Calculated properties

When InThNSe₂ [P2₁/m, monoclinic] is calculated with G₀W₀@r²SCAN, the smallest direct quasiparticle gap from G0W0 on top of r2SCAN is 1.41 eV and the energy difference between the lowest direct and fundamental quasiparticle gaps (G₀W₀, r²SCAN starting point) is 0.00 eV.
We ran G₀W₀@r²SCAN on TlNbO₄ [P2/c, monoclinic] (start: r²SCAN) and found that its smallest direct quasiparticle gap from G0W0 on top of r2SCAN is 3.69 eV and its energy difference between the lowest direct and fundamental quasiparticle gaps (G₀W₀, r²SCAN starting point) is 0.15 eV.
We ran G₀W₀@r²SCAN on HfSeS [R3m, rhombohedral] (start: r²SCAN) and found that its smallest direct quasiparticle gap from G0W0 on top of r2SCAN is 2.80 eV and its energy difference between the lowest direct and fundamental quasiparticle gaps (G₀W₀, r²SCAN starting point) is 0.97 eV.
We ran G₀W₀@r²SCAN on Mg₂ZnP₂ [P3m1, trigonal] (start: r²SCAN) and found that its smallest direct quasiparticle gap from G0W0 on top of r2SCAN is 2.39 eV and its energy difference between the lowest direct and fundamental quasiparticle gaps (G₀W₀, r²SCAN starting point) is 0.51 eV.
When KCdP₇ [P321, trigonal] (start: r²SCAN) is calculated with G₀W₀@r²SCAN, the smallest direct quasiparticle gap from G0W0 on top of r2SCAN is 3.24 eV and the energy difference between the lowest direct and fundamental quasiparticle gaps (G₀W₀, r²SCAN starting point) is 0.00 eV.
We ran G₀W₀@r²SCAN on spinel Lu₂CdSe₄ and found that its smallest direct quasiparticle gap from G0W0 on top of r2SCAN is 2.02 eV and its energy difference between the lowest direct and fundamental quasiparticle gaps (G₀W₀, r²SCAN starting point) is 0.00 eV.
When HgPt₂I₆ [P1̄, triclinic] (start: r²SCAN) is calculated with G₀W₀@r²SCAN, the smallest direct quasiparticle gap from G0W0 on top of r2SCAN is 2.20 eV and the energy difference between the lowest direct and fundamental quasiparticle gaps (G₀W₀, r²SCAN starting point) is 0.19 eV.
We ran G₀W₀@r²SCAN on Al₃RhO₆ [R3, rhombohedral] (start: r²SCAN) and found that its smallest direct quasiparticle gap from G0W0 on top of r2SCAN is 4.93 eV and its energy difference between the lowest direct and fundamental quasiparticle gaps (G₀W₀, r²SCAN starting point) is 0.01 eV.
We ran G₀W₀@r²SCAN on RuAsP [Pmn2₁, orthorhombic] (start: r²SCAN) and found that its smallest direct quasiparticle gap from G0W0 on top of r2SCAN is 1.24 eV and its energy difference between the lowest direct and fundamental quasiparticle gaps (G₀W₀, r²SCAN starting point) is 0.34 eV.
We ran G₀W₀@r²SCAN on Ra(PF₆)₂ [P1̄, triclinic] (start: r²SCAN) and found that its smallest direct quasiparticle gap from G0W0 on top of r2SCAN is 13.11 eV and its energy difference between the lowest direct and fundamental quasiparticle gaps (G₀W₀, r²SCAN starting point) is 0.00 eV.
When Nd2MgSnO6 [P21/c] is calculated with G₀W₀@r²SCAN (remark: 4f levels left out), the smallest direct quasiparticle gap from G0W0 on top of r2SCAN is 6.56 eV and the energy difference between the lowest direct and fundamental quasiparticle gaps (G₀W₀, r²SCAN starting point) is 0.08 eV.
We ran G₀W₀@r²SCAN on magnesium orthogermanate [Fd3̄m, cubic] and found that its smallest direct quasiparticle gap from G0W0 on top of r2SCAN is 6.53 eV and its energy difference between the lowest direct and fundamental quasiparticle gaps (G₀W₀, r²SCAN starting point) is 0.00 eV. Experiment gives Mg2GeO4 (spinel, Fd-3m) an optical gap of 5.1 eV (film, spectroscopic ellipsometry).
We ran G₀W₀@r²SCAN on Cs₂PtAs₂ [Cmcm, orthorhombic] (start: r²SCAN) and found that its smallest direct quasiparticle gap from G0W0 on top of r2SCAN is 1.35 eV and its energy difference between the lowest direct and fundamental quasiparticle gaps (G₀W₀, r²SCAN starting point) is 0.10 eV.
When ZrSnSe₃ [Pnma, orthorhombic] (start: r²SCAN) is calculated with G₀W₀@r²SCAN, the smallest direct quasiparticle gap from G0W0 on top of r2SCAN is 1.43 eV and the energy difference between the lowest direct and fundamental quasiparticle gaps (G₀W₀, r²SCAN starting point) is 0.00 eV. In the lab, it shows a band gap of 1.07 eV (orthorhombic needle-like phase, powder, diffuse reflectance).
We ran G₀W₀@r²SCAN on Ga₂Al₄O₉ [P3̄c1, trigonal] (start: r²SCAN) and found that its smallest direct quasiparticle gap from G0W0 on top of r2SCAN is 7.88 eV and its energy difference between the lowest direct and fundamental quasiparticle gaps (G₀W₀, r²SCAN starting point) is 0.05 eV.
When r-BS [R-3m] (start: r²SCAN) is calculated with G₀W₀@r²SCAN, the smallest direct quasiparticle gap from G0W0 on top of r2SCAN is 4.79 eV and the energy difference between the lowest direct and fundamental quasiparticle gaps (G₀W₀, r²SCAN starting point) is 1.33 eV.